Computed values

Calculations on Zr_Hf in Hf4AlP (I422) (on 1 of 16 sublattice sites) with HSE06 (remark: doubtful: it includes the strain energy of another functional's geometry) yield a substitution energy of -0.12 eV.
Calculations on CsCl-type MgTb with LDA (VWN) yield a density of states within about 0.2 eV of the Fermi level of 7.723 states/eV per atom, a mean Fermi velocity of 0.435 10⁵ m/s, a spin polarisation near the Fermi level of -85.89 % and a largest spin moment on one atom of 5.891 μB. In the lab, it shows an ordered moment of 7.34 μB (for Tb, 4.2 K, neutron diffraction).
Calculations on the (010) facet of Hg3Zn2SeTe4 (Imm2) (film thickness 8.9 Å) with HISS yield an electron affinity of 3.90 eV.
With BEEF-vdW, we obtain for Co4Fe4Pd3PtNi4 (C2/m) a density of states within about 0.4 eV of the Fermi level of 0.900 states/eV per atom, a spin polarisation near the Fermi level of -65.52 % and a largest spin moment on one atom of 2.808 μB.
With PBEsol, we obtain for the (110) facet of V5RhPt4 (P4/mmm) (film thickness 7.6 Å) a density of states within about 0.2 eV of the Fermi level of 1.369 states/eV per atom.
With r2SCAN, we obtain for the (001) facet of Hf6CuZn5 (Immm) (film thickness 20.7 Å) a density of states within about 0.2 eV of the Fermi level of 0.681 states/eV per atom.
Calculations on Ge substituting for Sn (site 1 of 3) in Ba2CuZn3Sn4 (C222) (1 in 12) with HSE06 yield a substitution energy of 0.30 eV.
Calculations on S_Mo[0] in W3MoS2Te6 (Pmm2) (48-atom host supercell) with DSH yield a theoretical widest gap near the Fermi level of 0.318 eV and a theoretical gap between filled and empty levels of 0.318 eV.
Calculations on Pt substituting for Ir in A15 V3Ir (Pm-3n) (25% Pt) with WC yield a density of states within about 0.4 eV of the Fermi level of 0.930 states/eV per atom.
Calculations on Pb_Sb in BaSbAs2 (C2/m) (on 1 of 8 sublattice sites) with r2SCAN+SOC (remark: doubtful: it includes the strain energy of another functional's geometry) yield a substitution energy of 0.29 eV.
With r2SCAN, we obtain for CaCu2Ge (P6_3/mmc) an energy of formation of -0.30 eV/atom.
Calculations on the (001) facet of Nb6Mo5Rh (Immm) (film thickness 13.5 Å) with HSE12 yield a theoretical band gap of 0.00 eV.
Calculations on Ni_Fe in FeMnAl2 (P4/mmm) (on 1 of 8 sublattice sites) with r2SCAN (remark: doubtful: the cells may be in different spin or electronic states, so their differences needn't come from the stated change) yield a substitution energy of -1.62 eV.
Calculations on the (100) facet of YCu2Zn (Pnma) (film thickness 3.4 Å) with HSE06 (remark: doubtful) yield a density of states within about 0.2 eV of the Fermi level of 0.538 states/eV per atom.
Calculations on SrPt2Zn3 (P6/mmm) with PBEsol yield a density of states within about 0.4 eV of the Fermi level of 0.362 states/eV per atom.
Calculations on Cr5NiS8 (P-1) with r2SCAN (remark: not the ground state) yield a net moment of 1.20 μB/atom.
With HISS, we obtain for ZnMoO4 (P2/c) a theoretical band gap of 4.41 eV. In the lab, it shows a band gap of 3.22 eV (wolframite).
Calculations on Sb substituting for Te in InTeS (Cmcm) (1 in 12) with PBEsol yield a substitution energy of 0.28 eV.
Calculations on the (100) surface of HfPdCuSi2 (I-4m2) (3.8 Å film) with PET-OMat-S (machine-learned potential) yield a surface energy of 1.70 J/m2.
With MACE-MPA-0 (machine-learned potential), we obtain for Cs2In2As2O (C2/m) an energy of formation of -0.77 eV/atom.
Calculations on LiCu3Cl4 (I-42m) with HSE06 yield a theoretical band gap of 2.98 eV.
Calculations on the (100) facet of tetragonal AgTaO3 (film thickness 8.3 Å) with mTASK yield a theoretical smallest direct gap of 2.999 eV.
Calculations on Hf4Ni3P8 (P-4m2) with PBEsol+DMFT yield a largest lasting moment of a d shell in the paramagnet of 0.054 μB and a largest instantaneous moment of a d shell of 0.978 μB.
With HISS, we obtain for the (110) facet of ordered Sn0.8Ge0.2Se (I4) (film thickness 13.1 Å) a theoretical band gap of 0.99 eV.